Simulation summary

revM06 run on Cd7ZnS8 in Imm2 finished: calculated widest band gap in the vicinity of the Fermi level = 2.834 eV, calculated gap between the highest occupied and lowest unoccupied levels = 2.834 eV
HSE06 run on CaMoO4 in I41/amd finished: calculated widest band gap in the vicinity of the Fermi level = 5.433 eV, calculated gap between the highest occupied and lowest unoccupied levels = 5.433 eV; vs experiment: CaMoO4 (I41/a): band gap = 3.87 eV (powder, optical band gap)
DSH run on YAgHfS4 in Imma, neutral S-on-Hf antisite, 28-atom cell finished: calculated widest band gap in the vicinity of the Fermi level = 1.490 eV, calculated gap between the highest occupied and lowest unoccupied levels = 1.490 eV
PBEsol+D3(BJ) run on RbSiH3 in P21/m, neutral Rb interstitial, 30-atom cell finished: calculated widest band gap in the vicinity of the Fermi level = 1.919 eV, calculated gap between the highest occupied and lowest unoccupied levels = 0.000 eV